formula	space group	system	observed	functional	remark	result
CaCs2MgSe6Y2	Amm2, orthorhombic	-	-	PBEsol	-	bulk modulus 21 GPa
Ge2Sn3	R3m	+1.5% biaxial strain in the (0001) plane	-	r2SCAN	without LO-TO splitting	top optical phonon 224 cm⁻¹
Cd2Pb2SSe2Te	Amm2, orthorhombic	-	-	PBEsol	-	density 5.971 g/cm³; mean distance to the nearest neighbour 2.705 Å; lattice constant a 4.453 Å; lattice constant b 9.332 Å; lattice constant c 12.81 Å; mean distance from the Pb site to its 4 nearest neighbours 2.939 Å
magnesium tin fluoride MgSnF6	Fm-3m, cubic	-	-	MS1	-	volume 15.5 Å³ per atom
InS3Si	P-31m, trigonal	-	-	DD-RSH-CAM	-	computed band gap 2.50 eV
w-BN	P63mc, hexagonal	+1% biaxial strain in the (11-20) plane	unstrained BN (F-43m): volume 5.91 Å³/atom (diffraction)	r2SCAN	-	volume 6.0 Å³ per atom
GeN2OSi	P1, triclinic	-	-	PBEsol	-	static permittivity 7.5
tantalum sulfide TaS2	R-3m, rhombohedral	-1.6% uniaxial strain along [1-100]	-	r2SCAN+D3(BJ)	-	computed band gap 0.00 eV
Ba4Se3Te	I4/mmm	-0.5% uniaxial strain along [110]	-	WC	-	energy relative to the unstrained cell 0.150 meV/atom; uniaxial stress, positive in tension -0.216 GPa
Cu3Mg2S4Te	R3m, rhombohedral	-1.5% uniaxial strain along [0001]	-	PBEsol	-	volume 20.3 Å³ per atom
GeMg2O4	Imma, orthorhombic	-	-	PBEsol	-	static permittivity 9.8
indium aluminum arsenide In2Al5As7	R3m, rhombohedral	-	-	GAM	-	hole mass (harmonic mean over directions) 0.162 m_e
lanthanum palladium copper germanide La2PdCuGe2	P-6m2, hexagonal	-	-	PBEsol	-	density of states within about 0.2 eV of the Fermi level 0.653 states/eV per atom; shear modulus (Hill average) 36.10 GPa; Young's modulus (Hill average) 95.27 GPa; elastic constant C11 157.2 GPa; elastic constant C12 84.82 GPa; elastic constant C13 61.05 GPa
TiOsAl2 intermetallic	F-43m, cubic	-	-	PBEsol	-	mean electron mass 0.36 electron masses
AlGa3N3Sb	Amm2, orthorhombic	-	-	WC	doubtful: it includes the strain energy of another functional's geometry	energy of formation -0.12 eV per atom
TaNb3Mo4	Pmmm	+1.6% uniaxial strain along [010]	-	r2SCAN	-	volume 16.7 Å³ per atom
Ba3As2P4N8O6	P-1	+2.4% uniaxial strain along [001], other dimensions held	-	r2SCAN	-	computed smallest direct gap 4.176 eV
rubidium vanadium oxide Rb3VO4	P-43m, cubic	-	-	LDA+U	-	computed smallest direct gap 2.461 eV
BeHgS3Te2Zn3	Cm, monoclinic	-	-	r2SCAN+rVV10	-	energy of formation -0.64 eV per atom
AgInGeO4	I-4	-	-	MS-PBEl	-	mean electron mass 0.27 electron masses
LuCuGa intermetallic	P63/mmc, hexagonal	-	-	PET-OMAD-S (machine-learned potential)	-	shear modulus (Hill average) 44.47 GPa; Young's modulus (Hill average) 113.3 GPa; elastic constant C11 173.6 GPa; elastic constant C12 71.94 GPa; elastic constant C13 48.69 GPa; elastic constant C33 102.6 GPa
Y6InSnC2	Fm-3m	-	-	HSE06	-	computed band gap 0.00 eV
Nb2Ni intermetallic	Fmmm, orthorhombic	-	-	PBEsol	-	transverse speed of sound in a polycrystal 2.774 km/s; elastic Debye temperature 375.7 K
scandium zirconium nitride ScZr2N3	P-3m1, trigonal	-	-	vdW-DF3-opt2	-	energy of formation -2.08 eV per atom
palladium gold indium antimonide PdAu2InSb	P3m1, trigonal	-	-	PBEsol	-	density 11.93 g/cm³; mean distance to the nearest neighbour 2.743 Å; lattice constant a 4.329 Å; lattice constant c 6.320 Å; mean distance from the Au site to its 11 nearest neighbours 3.059 Å
ordered AlP0.8As0.2	Imm2, orthorhombic	-	-	GFN1-xTB (tight binding)	-	lowest optical phonon at the zone centre (negative if imaginary) 74.96 cm⁻¹
BiGaIn3P3	Cm, monoclinic	-	-	MACE-MPA-0 (machine-learned potential)	-	energy of formation -0.13 eV per atom
AgInSeSnTe3	P1, triclinic	-	-	PBEsol+D3(BJ)	-	hole mass (harmonic mean over directions) 0.198 m_e
barium iron oxide BaFeO3	Pm-3m, cubic	-0.75% biaxial strain in the (001) plane	-	BEEF-vdW	without LO-TO splitting	top optical phonon 430 cm⁻¹
FePtNi intermetallic	I4mm, tetragonal	+1.6% biaxial strain in the (110) plane	-	PBEsol	-	density of states within about 0.2 eV of the Fermi level 0.787 states/eV per atom; mean Fermi velocity 4.115 10⁵ m/s; spin polarisation near the Fermi level -45.95 %; largest spin moment on one atom 2.818 μB; energy relative to the unstrained cell 5.058 meV/atom; mean in-plane stress, positive in tension 3.948 GPa
ScIr2In intermetallic	Fm-3m, cubic	on the lattice of ScNi2In	-	WC+SOC	-	density of states within about 0.2 eV of the Fermi level 0.143 states/eV per atom
Mg3Hf3NiPd5 intermetallic	Cmm2, orthorhombic	at 8 GPa	-	HSE06	-	density of states within about 0.4 eV of the Fermi level 0.434 states/eV per atom